tetragonal VBaS₂H in P4/mmm
functional: N12
remark: doubtful: it includes the strain energy of another functional's geometry
energy of formation: -0.91 eV/atom

monoclinic Pd₄TiHf₂P₄ in Pm
functional: r²SCAN
density: 8.958 g/cm³
mean distance to the nearest neighbour: 2.449 Å
lattice constant a: 6.364 Å
lattice constant b: 3.746 Å
lattice constant c: 7.424 Å
β of the conventional cell: 91.12 °

trigonal InSiO₃ in P3̄1m
functional: DD-r2SCANH
calculated smallest direct gap: 4.619 eV

rhombohedral In₃MgCa₃Sr in R3m, R3m order with 25% unlike pairs
functional: SevenNet-0 (machine-learned potential)
energy of formation: -0.38 eV/atom

tetragonal ScCuMg₂Se₄ in I4̄, at 6 GPa
functional: HSE
lattice constant a: 5.736 Å
lattice constant c: 11.31 Å
density: 4.221 g/cm³
mean distance to the nearest neighbour: 2.433 Å
mean distance from the Sc site to its 4 nearest neighbours: 2.516 Å

monoclinic Ni₂CoSe₄ in C2/m, +1% biaxial strain in the (010) plane
functional: TM
density of states within about 0.2 eV of the Fermi level: 0.611 states/eV per atom

Li3SbO4 in I4/mmm
functional: WC
volume: 9.5 Å³/atom
lab value: Li3SbO4 (P2/c): volume 9.49 Å³/atom (293 K, diffraction)

PtFeCo6 in Cmmm
functional: r²SCAN
net moment: 1.83 μB/atom

hexagonal GeSe₂ in P6₃/mmc
functional: DFT-LDA
remark: doubtful: it includes the strain energy of another functional's geometry
energy relative to the P41212 structure: 181.6 meV/atom

Al4B3As7 in Imm2
functional: r²SCAN
longitudinal speed of sound in a polycrystal: 6.541 km/s
transverse speed of sound in a polycrystal: 3.916 km/s
elastic Debye temperature: 486.1 K

YbOCl in R-3m
functional: HSE06+D3
lattice constant a: 3.684 Å
lattice constant c: 27.91 Å
density: 6.820 g/cm³
mean distance to the nearest neighbour: 2.375 Å
shortest distance from Cl to its first shell of neighbours: 2.728 Å
longest distance from Cl to its first shell of neighbours: 2.728 Å
lab value: a = 3.725, c = 27.84 Å (powder, X-ray diffraction)

monoclinic GaSc₅N₆ in C2/m, +2% biaxial strain in the (001) plane
functional: GGA-PBEsol
remark: doubtful: the gap is so narrow that the bands may be inverted
mean electron mass: 0.28 m_e

monoclinic Co₂Ag₂Ru₃ in C2/m
functional: GGA-PBEsol
density of states within about 0.2 eV of the Fermi level: 1.166 states/eV per atom
spin polarisation near the Fermi level: -17.74 %
largest spin moment on one atom: 1.345 μB

Zn2P2O7 in P21/c
functional: GGA-PBEsol
energy of formation: -2.03 eV/atom
lab value: Zn2P2O7 (C2/c): formation enthalpy -600 kcal/mol (single crystal, 298.15 K)

cubic RuScNa₂O₆ in Fm3̄m
functional: GGA-PBEsol
bulk modulus: 148 GPa

rhombohedral NbCuO₃ in R3̄
functional: MACE-MPA-0 (machine-learned potential)
volume: 12.0 Å³/atom
lab value: NbCuO3 (C2/m): volume 13.54 Å³/atom (diffraction)

monoclinic AuCuCo₆ in P2/m
functional: PBEsol+SOC
net moment: 1.25 μB/atom

Ge3Hg3Se5Te in C2/m
functional: r²SCAN
energy of formation: -0.09 eV/atom

monoclinic VCsAs₂O₇ in C2, +3% biaxial strain in the (010) plane
functional: r²SCAN
largest spin moment on one atom: 1.856 μB
energy relative to the unstrained cell: 5.847 meV/atom
mean in-plane stress, positive in tension: 1.815 GPa

trigonal Al₃Ni₂Ru₄Ti₃ in P3̄m1, P-3m1 order with 67% unlike pairs
functional: r²SCAN
lattice constant a: 4.236 Å
lattice constant c: 10.37 Å
density: 7.692 g/cm³
mean distance to the nearest neighbour: 2.572 Å

monoclinic BiNiNb₂ in P2₁/m, +0.5% biaxial strain in the (010) plane
functional: r²SCAN
longest distance from Ni to its first shell of neighbours: 2.646 Å
strain normal to the (010) plane: -0.578 %

2H-WTe₂ in P6₃/mmc, +0.75% uniaxial strain along [11-20]
functional: HSE
median energy of the optical transitions: 4.089 eV

ZrPtS4 in P2/m, -1% biaxial strain in the (100) plane
functional: DFT-LDA
hole mass (harmonic mean over directions): 0.622 m_e

orthorhombic Ag₅Ge in Amm2
functional: vdW-DF
density of states within about 0.2 eV of the Fermi level: 0.307 states/eV per atom